First-principles data

Formula  Space group  Case  experiment  Functional  Remark  Volume per atom [Å³/atom]
In2PSb  P3m1  P3m1 order with 38% unlike pairs  -  GGA-PBE  -  31
orthorhombic MnNi2Ge2  Cmcm  biaxially strained by -3% in the (100) plane  -  GGA-PBE  doubtful  13
trigonal CrSSe  P3m1  -  -  rev-vdW-DF2  -  18
SnGe2Se3  Cm  +0.8% biaxial strain in the (001) plane  -  GGA-PBE  -  26
monoclinic MgMnO2  Cm  -  -  rigid-ion Morse (force field)  doubtful: it relaxed to a cell whose proportions differ from the given one's by over 8%  13
Co2Pd  Cmcm  spins ferromagnetic  -  GGA-PBE  -  13
WMoTe4  Pm  -  -  rVV10  -  27
tetragonal W2CuAl5  P4/mmm  -  -  GGA-PBE  -  15
Zr3S4  Cmmm  -1.5% biaxial strain in the (100) plane  -  GFN1-xTB (tight binding)  -  21
tetragonal Sb2O3  P42/mcm  -  Sb2O3 (Fd-3m): volume = 17.34 Å³/atom (diffraction)  r²SCAN  -  15
trigonal CdGeAs2  P3m1  pressurized to 2 GPa  -  DFT-LDA  -  24
orthorhombic Ta3NbSi4  Pmmm  -  -  PET-OMat-S (machine-learned potential)  -  17